crystal, symmetry, system, experiment, method, remark, result
monoclinic MgSnZn2O4, P2/m, -, -, MACE-MPA-0 (machine-learned potential), -, wavenumber of the lowest-lying optical phonon at the Brillouin zone centre (negative if imaginary) -152.1 1/cm
Si7Ge2Sn5, R3m, -, -, HSE06, doubtful: it includes the strain energy of another functional's geometry, enthalpy of formation 0.1 eV/atom
tetragonal Sc4ZrCd5, P4/mmm, with the lattice vectors of Sc4ZrZn5, -, r2SCAN, -, K0 153 GPa
orthorhombic ordered In0.8Al0.2P0.8Sb0.2, Imm2, -, -, GAM, -, arithmetic mean of the Voigt and Reuss shear moduli 33.11 GPa; VRH-averaged elastic modulus E 82.72 GPa; Hill-averaged Poisson ratio 0.249; Vickers hardness HV from an empirical formula 5.000 GPa; polycrystalline longitudinal sound velocity 4.690 km/s
FeCo2PdNi4, P-4m2, -, -, PBEsol+DMFT, -, maximum dynamically screened moment of a d shell in the paramagnetic state 2.299 Bohr magnetons; largest unscreened (instantaneous) d-shell local moment 2.623 Bohr magnetons
trigonal Mo2SbTe3, P-3m1, -, -, rev-vdW-DF2, doubtful: two programs disagree under rev-vdW-DF2, enthalpy of formation 0.1 eV/atom
trigonal Fe3Al2Sn, P-3m1, -, -, PBEsol, -, arithmetic mean of the Voigt and Reuss shear moduli 102.7 GPa; VRH-averaged elastic modulus E 260.5 GPa; second-order elastic constant C11 340.2 GPa; second-order elastic constant C12 120.1 GPa; second-order elastic constant C13 104.4 GPa; second-order elastic constant C33 349.7 GPa
hexagonal MoNi7, P-6m2, -, -, r2SCAN, -, K0 240 GPa
rhombohedral MnZn3Te4, R3m, FM configuration, -, r2SCAN, -, total magnetic moment per atom 0.6 μ_B/atom
orthorhombic Ga2SeTe2, Imm2, uniaxial strain ε = +0.75% along [100], "unstrained Ga2SeTe2 (defect zincblende with ordered vacancy planes, F-43m): band gap = 1.22 eV (optical transmission and reflectance)", M06, -, theoretical band gap 2.6 eV
monoclinic Bi3Sb2S2, C2/m, -, -, BEEF-vdW, -, volume 32 Å3/atom
orthorhombic Tl3Na6SbAs2O12, I222, -, -, HSE06, -, theoretical band gap 3.9 eV
W3VCrN5, R3m, -, -, r2SCAN, not the ground state, total magnetic moment per atom 0.5 μ_B/atom
CH4, I-43m, -, -, PET-MAD-S 1.6+D3(BJ) (machine-learned potential), -, wavenumber of the lowest-lying optical phonon at the Brillouin zone centre (negative if imaginary) 164.8 1/cm
hexagonal Hf6VSb2, P-62m, under +5.4% shear between [1-100] and [0001], -, SCAN+rVV10, -, theoretical band gap 0.0 eV
orthorhombic Ti12CO3N2, Cmm2, under an applied pressure of 5 GPa, -, r2SCAN, -, theoretical band gap 0.0 eV